Simulation summary

1. HgMg4Se2Te3 in Imm2: HSEsol lowest zone-center optical phonon frequency (negative if imaginary) 25.43 cm^-1
2. GaO6SSb in P312: DFT-PBEsol Debye temperature from elastic wave velocities 473.7 K
3. BGa3P4 in R3m, uniaxial strain ε = +2% along [0001]: DFT-r2SCAN volume 18.3 Å³ per atom
4. AgCaIn2 in Cmcm: DFT-HSE06 calculated bandgap 0.00 eV
5. Cd8Ni3Pd in Pm-3m, cell parameters taken from Ni3PdIn8: LDA (VWN) (remark: doubtful) density of electronic states g(E) within roughly 0.4 eV on either side of the Fermi level 0.459 states/eV per atom
6. LuO6ScY2 in P3m1: DFT-r2SCAN formation energy from the elements -3.78 eV per atom
7. InPSr in P3m1: WC formation energy from the elements -0.74 eV per atom
8. 8H-silicon carbide in P63mc: HISS calculated bandgap 3.18 eV [measured: band gap 2.8 eV (8-layer polytype, optical)]
9. LiSrTlCl6 in P312: DFT (LDA) electron effective mass 0.54 m_0
10. Mg2SeCl2 in P-3m1: TM electron effective mass 0.45 m_0
11. MnCo3 in R-3m: HISS calculated bandgap 0.00 eV
12. AgSe2Y in C2/m, -0.5% biaxial strain parallel to (010): HSE12 calculated E_g (direct) 2.948 eV